First-principles data

The point defect Ga$_{Si}$ (site 1 of 3) in Nb$_2$W$_3$Si$_3$C$_8$ (P3m1, #156) (8.33% Ga) was studied in r2SCAN, where its DOS near E$_F$ (about ±0.4 eV) equals 0.416 states/eV per atom.
Cu$_2$ZnGa$_2$Se$_3$S$_2$ (Cm, #8) was studied in PBEsol, where its ΔE$_f$ equals -0.55 eV/atom.
Within HSE06, the point defect Co$_{Cd}$ in CdSe (Fm$\bar{3}$m, #225) (1 in 16) (remark: doubtful: it includes the strain energy of another functional's geometry) is found to have a substitution energy E$_{sub}$ of 1.56 eV.
The point defect Nb$_{Ta}$ in hexagonal TaB$_2$ (1 in 8) was studied in r2SCAN, where its lattice parameter along the a axis equals 3.092 Å, its c lattice constant equals 3.317 Å, its average distance from the dopant site to its 12 nearest neighbors equals 2.440 Å and its atomic volume change ΔΩ/Ω$_0$ equals 0.119 %.
Within LDA, a thin (001)-oriented layer of MoPt$_6$Ni$_5$ (about 11 Å thick ({110} on the underlying tetragonal axes)) is found to have a WF of 5.34 eV.
The (001) facet of Ni$_2$GaP (P2$_1$/c, #14) (7.8 Å film) was studied in r2SCAN+rVV10, where its WF equals 4.76 eV.
The (11-20) surface of MgZn2N2 (P-3m1) (8.3 Å film) was studied in PET-OMat-S (machine-learned potential), where its surface energy equals 1.54 J m-2.
Within r2SCAN, the (010) facet of Cs$_4$PtO$_4$ (C2/m, #12) (6.6 Å film) is found to have a surface energy of 0.38 J m-2.
A sheet of TiCl3 (C2/c) (1 layer) was studied in HSE12s, where its net magnetic moment μ equals 0.25 μB per atom.
TaRu$_5$ (C2/c, #15) was studied in r2SCAN, where its lattice parameter along the a axis equals 8.200 Å, its cell length b equals 4.734 Å and its c lattice constant equals 9.206 Å.
Within PBEsol, MnFe$_2$Ge (I4/mmm, #139) is found to have a longitudinal sound speed in the polycrystalline material of 6.039 km s⁻¹, an aggregate shear-wave velocity V$_S$ of 2.647 km s⁻¹ and a θ$_D$^el of 399.4 K.
Co7PdMn4Ga4 (Amm2) (middle pair) was studied in r2SCAN, where its DOS near E$_F$ (about ±0.4 eV) equals 0.624 states/eV per atom, its spin polarisation in the vicinity of the Fermi level equals 9.84 %, its net spin magnetic moment per cell equals 36.82 Bohr magnetons and its largest local spin magnetic moment μ$_{spin}$ equals 3.269 Bohr magnetons.
The point defect V$_{F}^{0}$ (6-fold site) in Rb$_2$PdF$_5$ (P4/mmm, #123) (32-atom cell, from the pure elements) was studied in rev-vdW-DF2 (remark: doubtful: it includes the strain energy of another functional's geometry), where its formation energy E$_f$ equals 2.53 eV.
A neutral Co-on-Pd antisite in Co3PdNi2 (P-6m2) (54-atom cell) was studied in BEEF-vdW, where its DOS near E$_F$ (about ±0.4 eV) equals 1.151 states/eV per atom, its spin polarisation in the vicinity of the Fermi level equals -73.50 %, its net spin magnetic moment per cell equals 61.65 Bohr magnetons and its largest local spin magnetic moment μ$_{spin}$ equals 1.807 Bohr magnetons.
A neutral Ge-on-Ti antisite (11-fold site) in Ti5Ge2Sb (I4/mcm) (32-atom cell, from the pure elements) was studied in PET-OMAD-S (machine-learned potential), where its formation energy E$_f$ equals 1.70 eV.
Within PBEsol, Zr$_2$Rh$_2$Au (P4/mbm, #127) is found to have a wavenumber of the lowest-lying optical phonon at the Brillouin zone centre (negative if imaginary) of -54.94 cm⁻¹.
The point defect Hf$_{K}$ in orthorhombic KNbO$_3$ (25% Hf) was studied in SCAN0 (remark: doubtful: a hybrid seldom loses a moment, so this one has probably kept a false state from its start), where its calculated maximum gap around the Fermi energy equals 3.940 eV, its calculated HOMO-LUMO gap equals 0.000 eV, its net spin magnetic moment per cell equals 0.000 Bohr magnetons and its largest local spin magnetic moment μ$_{spin}$ equals 0.046 Bohr magnetons.
Sc$_3$CoIn (P6$_3$/mmc, #194) was studied in HSE06, where its DOS near E$_F$ (about ±0.2 eV) equals 0.730 states/eV per atom.
Within HSE06, the (001) facet of bct Sn (I4/mmm, #139) (16.9 Å film) is found to have a calculated band gap of 0.00 eV. In experiments on bulk Sn (Fd-3m), the band gap is 0 eV (at an unstated temperature).
Within MACE-MPA-0 (machine-learned potential), LaRh$_2$Si$_2$ (Fmmm, #69) is found to have a V/N of 17.8 Å³ per atom.
Within PBEsol, the point defect Be$_{Cd}$ in CdCN$_2$ (R$\bar{3}$m, #166) (1 in 13) is found to have a calculated maximum gap around the Fermi energy of 2.321 eV and a calculated HOMO-LUMO gap of 2.321 eV.
Within WC, CaPdIn (P31m, #157) is found to have a DOS near E$_F$ (about ±0.4 eV) of 0.491 states/eV per atom.
A neutral La vacancy in LaTiSb2 (P4/nmm) (32-atom cell, from the pure elements) was studied in r2SCAN (remark: doubtful), where its formation energy E$_f$ equals 3.95 eV.
Within HSE06, In$_2$Al$_3$GaP$_4$As$_2$ (C2, #5) is found to have a shear modulus (VRH average) of 42.94 GPa, a Young's modulus E in the Hill approximation of 108.8 GPa, an enthalpy of mixing ΔH$_{mix}$ from the Imm2 end members InAl$_2$P$_2$As and InGa$_2$P$_2$As of 3.441 meV atom⁻¹, a Poisson's ratio ν$_H$ in the Hill approximation of 0.267, a Vickers hardness (empirical model) of 6.484 GPa and a longitudinal sound speed in the polycrystalline material of 5.847 km s⁻¹.